Calculated properties

cubic Sr<sub>2</sub>NiIrO<sub>6</sub> (space group Fm-3m) by DFT (PBE) => atomic volume 12.4 Å3/atom
monoclinic indium orthoniobate (space group P2/c) by DFT (PBE) => atomic volume 12.5 Å3/atom; vs expt.: volume = 11.96 Å³/atom (diffraction)
trigonal CrZnAsSe (space group P3m1) by r2SCAN meta-GGA => atomic volume 19.8 Å3/atom
CsFe2Se3 (space group Cmcm) by r2SCAN+rVV10 => atomic volume 27.5 Å3/atom